Compound; Space group; Case; measured; Method; Remark; Result
VMoP2 (vanadium molybdenum phosphide); P-3m1, no. 164; -; -; PET-MAD-S 1.6 (machine-learned potential); -; "shear modulus (VRH average) 144.8 GPa; Young's modulus E in the Hill approximation 345.4 GPa; max. Γ phonon freq. (computed cell) 444.0 cm-1; relative energy vs. P63/mmc ordering 26.94 meV per atom; Poisson's ratio (Hill) 0.193; v_L (polycrystal) 7.789 km s⁻¹"
intermetallic NiAl; R-3m, no. 166; -; NiAl (Pm-3m): shear modulus = 76 GPa, Young's modulus = 190 GPa; EAM (force field); -; "shear modulus (VRH average) 60.95 GPa; Young's modulus E in the Hill approximation 161.1 GPa; elastic tensor component C11 255.8 GPa; elastic tensor component C12 107.6 GPa; elastic tensor component C13 87.97 GPa; elastic tensor component C33 275.3 GPa"
CsRb3P2Br10; Pmm2, no. 25; lattice fixed to that of CsRb3P2Cl10; -; PET-MAD-S 1.6 (machine-learned potential); -; "shear modulus (VRH average) 11.95 GPa; Young's modulus E in the Hill approximation 31.32 GPa; Poisson's ratio (Hill) 0.311; v_L (polycrystal) 3.228 km s⁻¹; polycrystalline shear wave velocity 1.691 km s⁻¹; Debye temperature from elastic constants 179.1 K"
Ce2MnCuSi4 (cerium manganese copper silicide); Amm2, no. 38; -; -; PET-OMat-S (machine-learned potential); -; "shear modulus (VRH average) 49.63 GPa; Young's modulus E in the Hill approximation 127.4 GPa; Poisson's ratio (Hill) 0.283; v_L (polycrystal) 5.215 km s⁻¹; polycrystalline shear wave velocity 2.869 km s⁻¹; Debye temperature from elastic constants 366.0 K"
RbK4AuAs2; R-3m; -; -; MACE-MPA-0 (machine-learned potential); -; "shear modulus (VRH average) 5.94 GPa; Young's modulus E in the Hill approximation 15.94 GPa; elastic tensor component C11 30.77 GPa; elastic tensor component C12 14.39 GPa; elastic tensor component C13 6.87 GPa; elastic tensor component C33 33.77 GPa"
MgHg2ZnTe4 (magnesium mercury zinc telluride); P-4m2, no. 115; lattice fixed to that of CdHg2ZnTe4; -; PET-MAD-S 1.6+D3(BJ) (machine-learned potential); -; "shear modulus (VRH average) 15.17 GPa; Young's modulus E in the Hill approximation 40.48 GPa; elastic tensor component C11 64.45 GPa; elastic tensor component C12 21.65 GPa; elastic tensor component C13 34.87 GPa; elastic tensor component C33 54.53 GPa"
intermetallic Co2PdFe2; C2/m, no. 12; -; -; EAM (force field); -; "shear modulus (VRH average) 63.49 GPa; Young's modulus E in the Hill approximation 171.5 GPa; Poisson's ratio (Hill) 0.350; v_L (polycrystal) 5.430 km s⁻¹; polycrystalline shear wave velocity 2.606 km s⁻¹; Debye temperature from elastic constants 381.7 K"
Ba3GeO; Pm-3m, no. 221; -; -; DFT (LDA); -; "shear modulus (VRH average) 28.27 GPa; Young's modulus E in the Hill approximation 70.68 GPa; elastic tensor component C11 94.22 GPa; elastic tensor component C12 23.60 GPa; elastic tensor component C44 24.35 GPa; Poisson's ratio (Hill) 0.250"
Pt2CoAl4; P4/mmm; -; -; MACE-MPA-0 (machine-learned potential); -; "shear modulus (VRH average) 52.83 GPa; Young's modulus E in the Hill approximation 142.4 GPa; elastic tensor component C11 257.4 GPa; elastic tensor component C12 80.53 GPa; elastic tensor component C13 129.5 GPa; elastic tensor component C33 215.2 GPa"
Ce2SeH4; R-3m; -; -; MACE-MPA-0 (machine-learned potential); -; "shear modulus (VRH average) 49.09 GPa; Young's modulus E in the Hill approximation 117.3 GPa; elastic tensor component C11 147.1 GPa; elastic tensor component C12 34.98 GPa; elastic tensor component C13 23.64 GPa; elastic tensor component C33 121.6 GPa"
LuS2 (lutetium sulfide); C2/m, no. 12; -; -; DFT-PBEsol; -; "shear modulus (VRH average) 35.37 GPa; Young's modulus E in the Hill approximation 92.52 GPa; Poisson's ratio (Hill) 0.308; v_L (polycrystal) 4.484 km s⁻¹; polycrystalline shear wave velocity 2.363 km s⁻¹"
SrLuF5 (strontium lutetium fluoride); C2/c, no. 15; -; -; PET-MAD-S 1.6 (machine-learned potential); -; "shear modulus (VRH average) 31.86 GPa; Young's modulus E in the Hill approximation 85.05 GPa; Poisson's ratio (Hill) 0.335; v_L (polycrystal) 4.461 km s⁻¹; polycrystalline shear wave velocity 2.224 km s⁻¹; Debye temperature from elastic constants 314.6 K"
intermetallic ZnPtAg3; Cm, no. 8; -; -; PET-MAD-S 1.6 (machine-learned potential); -; "shear modulus (VRH average) 32.15 GPa; Young's modulus E in the Hill approximation 87.88 GPa; Poisson's ratio (Hill) 0.367; v_L (polycrystal) 3.573 km s⁻¹; polycrystalline shear wave velocity 1.639 km s⁻¹; Debye temperature from elastic constants 217.3 K"
BaMn3O4 (barium manganese oxide); Cmmm, no. 65; -; -; PET-OMat-S (machine-learned potential); -; "shear modulus (VRH average) 28.65 GPa; Young's modulus E in the Hill approximation 74.95 GPa; Poisson's ratio (Hill) 0.308; v_L (polycrystal) 4.841 km s⁻¹; polycrystalline shear wave velocity 2.550 km s⁻¹; Debye temperature from elastic constants 328.6 K"
Pd6NiSn; P4/mmm; -; -; PET-OMat-S (machine-learned potential); -; "shear modulus (VRH average) 41.62 GPa; Young's modulus E in the Hill approximation 114.6 GPa; elastic tensor component C11 227.7 GPa; elastic tensor component C12 98.86 GPa; elastic tensor component C13 139.7 GPa; elastic tensor component C33 183.9 GPa"
intermetallic PtAg3; P6_3/mmc, no. 194; starting from the Cmcm structure; -; PET-OMAD-S (machine-learned potential); -; "shear modulus (VRH average) 23.47 GPa; Young's modulus E in the Hill approximation 66.29 GPa; structural energy difference relative to the I4/mmm form 166.2 meV per atom; Poisson's ratio (Hill) 0.412; v_L (polycrystal) 3.597 km s⁻¹; polycrystalline shear wave velocity 1.391 km s⁻¹"
intermetallic Sc4AuCu2Zn; R-3m, no. 166; -; -; PET-MAD-S 1.6 (machine-learned potential); -; "shear modulus (VRH average) 40.16 GPa; Young's modulus E in the Hill approximation 103.9 GPa; elastic tensor component C11 142.2 GPa; elastic tensor component C12 57.83 GPa; elastic tensor component C13 52.56 GPa; elastic tensor component C33 144.8 GPa"
K4Cd4As2BiSb; I4mm, no. 107; -; -; DFT-PBEsol; -; "shear modulus (VRH average) 14.12 GPa; Young's modulus E in the Hill approximation 35.74 GPa; elastic tensor component C11 50.18 GPa; elastic tensor component C12 18.25 GPa; elastic tensor component C13 14.91 GPa; elastic tensor component C33 36.14 GPa"
MgLuNi2P2 (magnesium lutetium nickel phosphide); P-3m1, no. 164; -; -; SevenNet-l3i5 (machine-learned potential); -; "shear modulus (VRH average) 40.98 GPa; Young's modulus E in the Hill approximation 108.6 GPa; elastic tensor component C11 235.1 GPa; elastic tensor component C12 116.5 GPa; elastic tensor component C13 72.03 GPa; elastic tensor component C33 90.12 GPa"
Nb4Cu3; P6/mmm; -; -; PET-MAD-S 1.6 (machine-learned potential); -; "shear modulus (VRH average) 66.95 GPa; Young's modulus E in the Hill approximation 177.6 GPa; elastic tensor component C11 261.4 GPa; elastic tensor component C12 131.0 GPa; elastic tensor component C13 107.7 GPa; elastic tensor component C33 315.7 GPa"
CsK2Cl3; P-3m1; -; -; DFT-r2SCAN; -; "shear modulus (VRH average) 8.76 GPa; Young's modulus E in the Hill approximation 22.49 GPa; elastic tensor component C11 27.53 GPa; elastic tensor component C12 9.44 GPa; elastic tensor component C13 14.02 GPa"
intermetallic CoNi2Al3; P4/mmm, no. 123; -; -; SevenNet-0 (machine-learned potential); -; "shear modulus (VRH average) 51.31 GPa; Young's modulus E in the Hill approximation 140.0 GPa; elastic tensor component C11 204.4 GPa; elastic tensor component C12 155.2 GPa; elastic tensor component C13 154.6 GPa; elastic tensor component C33 212.4 GPa"
Cr5Te4 (chromium telluride); I4/m, no. 87; -; -; MACE-MPA-0 (machine-learned potential); -; "shear modulus (VRH average) 27.89 GPa; Young's modulus E in the Hill approximation 69.74 GPa; elastic tensor component C11 70.14 GPa; elastic tensor component C12 29.73 GPa; elastic tensor component C13 31.06 GPa; elastic tensor component C33 100.5 GPa"
Cs3TeO4F; I4/mcm; -; -; DFT-PBEsol; -; "shear modulus (VRH average) 12.29 GPa; Young's modulus E in the Hill approximation 31.32 GPa; elastic tensor component C11 35.39 GPa; elastic tensor component C12 12.90 GPa; elastic tensor component C13 18.57 GPa"
intermetallic WCu3Al2; P6_3/mmc, no. 194; -; -; SevenNet-0 (machine-learned potential); -; "shear modulus (VRH average) 25.96 GPa; Young's modulus E in the Hill approximation 73.03 GPa; elastic tensor component C11 174.2 GPa; elastic tensor component C12 118.9 GPa; elastic tensor component C13 96.07 GPa; elastic tensor component C33 202.4 GPa"
Fe2CoPt8; C2/m; -; -; SevenNet-l3i5 (machine-learned potential); doubtful: it relaxed to a cell whose proportions differ from the given one's by over 8%; "shear modulus (VRH average) 70.43 GPa; Young's modulus E in the Hill approximation 194.6 GPa; Poisson's ratio (Hill) 0.381; v_L (polycrystal) 4.498 km s⁻¹; polycrystalline shear wave velocity 1.969 km s⁻¹; Debye temperature from elastic constants 272.2 K"
Al2SbBi; R-3m, no. 166; -; -; PET-OMat-S (machine-learned potential); -; "shear modulus (VRH average) 16.53 GPa; Young's modulus E in the Hill approximation 45.13 GPa; elastic tensor component C11 79.25 GPa; elastic tensor component C12 38.07 GPa; elastic tensor component C13 49.79 GPa; elastic tensor component C33 68.09 GPa"
Rb2NaTa3O9 (rubidium sodium tantalum oxide); P-3m1, no. 164; -; -; MACE-MPA-0 (machine-learned potential); -; "shear modulus (VRH average) 113.7 GPa; Young's modulus E in the Hill approximation 281.5 GPa; elastic tensor component C11 326.7 GPa; elastic tensor component C12 98.41 GPa; elastic tensor component C13 114.1 GPa; elastic tensor component C33 307.7 GPa"
Hf6ScGaN (hafnium scandium gallium nitride); P3m1, no. 156; -; -; PET-OMat-S (machine-learned potential); -; "shear modulus (VRH average) 56.02 GPa; Young's modulus E in the Hill approximation 143.6 GPa; elastic tensor component C11 189.8 GPa; elastic tensor component C12 64.08 GPa; elastic tensor component C13 72.79 GPa; elastic tensor component C33 185.7 GPa"
bridgmanite (MgSiO3); Pnma, no. 62; -; "shear modulus = 184.2 GPa (perovskite, 298 K, Voigt-Reuss-Hill average), Poisson's ratio = 0.224 (300 K, isotropic average from Brillouin data of Yeganeh-Haeri), longitudinal speed of sound = 10.94 km/s (perovskite, 298 K, isotropic average), transverse speed of sound = 6.49 km/s (polycrystal, Brillouin scattering); MgSiO3 (phase not stated): Young's modulus = 90 GPa (ceramic)"; SG4; -; "shear modulus (VRH average) 168.1 GPa; Young's modulus E in the Hill approximation 410.1 GPa; Poisson's ratio (Hill) 0.220; v_L (polycrystal) 10.70 km s⁻¹; polycrystalline shear wave velocity 6.412 km s⁻¹"
MgCd6Se5Te2; R3m, no. 160; -; -; PET-OMat-S (machine-learned potential); -; "shear modulus (VRH average) 14.77 GPa; Young's modulus E in the Hill approximation 39.54 GPa; elastic tensor component C11 63.95 GPa; elastic tensor component C12 30.65 GPa; elastic tensor component C13 27.03 GPa; elastic tensor component C33 69.31 GPa"
intermetallic AgAl7; Fm-3m, no. 225; -; -; MACE-MPA-0 (machine-learned potential); -; "shear modulus (VRH average) 22.38 GPa; Young's modulus E in the Hill approximation 61.59 GPa; elastic tensor component C11 121.2 GPa; elastic tensor component C12 63.57 GPa; elastic tensor component C44 18.87 GPa; Poisson's ratio (Hill) 0.376"